cubic Mn$_{3}$Si (Pm$\bar{3}$n) was studied in r²SCAN, where its shear modulus equals 88 GPa and its Young's modulus equals 194 GPa.
MnTlPO₄ (P6₃, hexagonal) was studied in r2SCAN+U, where its largest site-resolved magnetic moment equals 4.06 μ_B, its magnetic polarization J equals 0.00 T and its energy gain of the FM state over the most stable alternative spin configuration equals -3 meV per magnetic atom.
AlAuK₂As₂ (Ibam, orthorhombic) was studied in r²SCAN, where its theoretical band-gap energy equals 0.62 eV.
Within r²SCAN, Pt2ZrIn (P63/mmc) is found to have a formation energy per atom of -0.96 eV/atom.
Within GGA-PBEsol, zircon-type YCrO$_{4}$ is found to have a V/N of 13.0 Å³ per atom. When it is measured, the volume is 13.17 Å³/atom (diffraction).
Within r²SCAN, tetragonal Ag$_{4}$CoO$_{4}$ (P4$_{2}$/nmc) (remark: the magnetic order is undecided) is found to have a largest site-resolved magnetic moment of 2.88 μ_B, a magnetic polarization J of 0.32 T, a modulus of the electron spin polarization P(E$_{F}$) of 73 % and an energy gain of the FM state over the most stable alternative spin configuration of 0.4 meV per magnetic atom.
Within r2SCAN+rVV10, NaTe3 (P-3c1) is found to have a formation energy per atom of -0.47 eV/atom. In the lab, it shows a formation enthalpy of -50.3 kcal/mol (298 K).
Within r²SCAN, Ca3NiCrO6 (R-3c) (remark: the magnetic order is undecided) is found to have a largest site-resolved magnetic moment of 1.63 μ_B and a magnetic polarization J of 0.00 T.
Within r2SCAN+U, K3W4O13 (I4/mmm) is found to have a V/N of 12.8 Å³ per atom.
Within r²SCAN, rorisite (CaClF) (P4/nmm) is found to have a theoretical density of 3.05 g/cm³, a signed distance to the hull of all other phases (positive above) of -28 meV/atom and an E$_{coh}$ per atom of 4.94 eV/atom.
Within r2SCAN+rVV10, NaCl-type LiBr is found to have a formation energy per atom of -1.74 eV/atom. As measured, it has a formation enthalpy of -83.9 kcal/mol (NaCl type, 298 K).
cubic Dy$_{3}$Mg$_{13}$ (Im$\bar{3}$m) was studied in GGA-PBE, where its formation energy per atom equals -0.03 eV/atom.
trigonal Na$_{3}$AuF$_{4}$ (P$\bar{3}$m1) was studied in HSE, where its magnetic moment per atom equals 0.00 Bohr magnetons per atom.
Within HSE, tetragonal Cs$_{2}$BaGe$_{4}$ (P$\bar{4}$m2) is found to have a theoretical band-gap energy of 0.00 eV.
Within r2SCAN+rVV10, orthorhombic BiSbS$_{3}$ (Pnma) is found to have a theoretical density of 5.72 g/cm³, a signed distance to the hull of all other phases (positive above) of 2 meV/atom and an E$_{coh}$ per atom of 3.30 eV/atom.
Within r2SCAN+rVV10, triclinic CsCuCl$_{3}$ (P$\bar{1}$) (remark: the magnetic order is undecided) is found to have a largest site-resolved magnetic moment of 0.57 μ_B, a magnetic polarization J of 0.02 T and an energy gain of the FM state over the most stable alternative spin configuration of -0.3 meV per magnetic atom. Measurements on CsCuCl3 (hexagonal, P6122) find an ordered moment of 0.58 μB (for Cu, 4.2 K).